DFT results

* rhombohedral BiFeO3 [R3c], at 3 GPa: DFT-PBEsol net magnetic moment μ 0.00 μB/atom; vs measured: BiFeO3 (perovskite): saturation moment per atom 0.01 μB (in a saturating field, 5 K, weak ferromagnetism of canted antiferromagnet, epitaxial film, SQUID magnetometry)
* Be12V [I4/mmm], -0.5% biaxial strain in the (001) plane: DFT (LDA) net magnetic moment μ 0.00 μB/atom
* LaCo2As2 [I4/mmm], +3% biaxial strain in the (001) plane: DFT-PBEsol net magnetic moment μ 0.35 μB/atom; vs measured: unstrained LaCo2As2 (I4/mmm): saturation moment per atom 0.2 μB (single crystal, 2 K, magnetization against field)
* CoAgCu [Imm2]: DFT-PBEsol net magnetic moment μ 0.53 μB/atom
* MnFeF4 [P-4m2]: PBE+U net magnetic moment μ 0.00 μB/atom
* VWN2 [P4/mmm]: DFT-PBE net magnetic moment μ 0.21 μB/atom
* MnCoPt3Ni3 [P-4m2], -2.25% biaxial strain in the (001) plane: DFT (LDA) net magnetic moment μ 0.03 μB/atom
* TiTa3Co8 [P-4m2]: DFT-PBE net magnetic moment μ 0.23 μB/atom
* MnCoPt6 [P4/mmm]: DFT (LDA) net magnetic moment μ 0.86 μB/atom
* Co4Pd3Ni [Amm2], -3% biaxial strain in the (001) plane, other dimensions held: WC net magnetic moment μ 1.07 μB/atom
* VFeNi6 [Fm-3m]: DFT-PBE net magnetic moment μ 0.63 μB/atom
* Sr2TiFeO6 [Fm-3m], +3% uniaxial strain along [110], other dimensions held: DFT (r2SCAN) (remark: doubtful) net magnetic moment μ 0.40 μB/atom
* IrAg [P-6m2], on the lattice of CoAg: DFT-PBE net magnetic moment μ 0.00 μB/atom
* La2Mn17C2 [C2/m]: DFT-PBE net magnetic moment μ 0.25 μB/atom
* MgFe3Se4 [P-4m2], spins alternating (110) planes: hybrid DFT (HSE06) net magnetic moment μ 0.00 μB/atom
* PdPt2Ni [Pmmm]: DFT-PBEsol net magnetic moment μ 0.41 μB/atom
* Sr2MoCrO6 [P4/mmm], +2% biaxial strain in the (001) plane, other dimensions held: DFT-PBE (remark: not the ground state) net magnetic moment μ 0.22 μB/atom
* FeNiB2 [Amm2]: DFT-PBE net magnetic moment μ 0.25 μB/atom
* Fe3Rh [Fm-3m], on the lattice of Fe3Al: WC net magnetic moment μ 2.09 μB/atom; vs measured: unstrained Fe0.75Rh0.25 (alloy): saturation moment per atom 2.39 μB (0 K)
* CuCrOS [Pm], +2.4% shear strain between [010] and [100]: DFT-PBEsol net magnetic moment μ 0.00 μB/atom
* Mn2ZnHgSb4 [P-3m1]: DFT (r2SCAN) (remark: not the ground state) net magnetic moment μ 0.76 μB/atom
* Mn2Al2PbSn [P4mm]: DFT (LDA) net magnetic moment μ 0.51 μB/atom
* ordered Mn3Sn0.5Ge0.5 [P4/mmm], +1% uniaxial strain along [100]: DFT-PBE (remark: not the ground state) net magnetic moment μ 1.61 μB/atom
* MnFePdNi5 [Amm2], -2.4% uniaxial strain along [010]: DFT-PBE net magnetic moment μ 1.22 μB/atom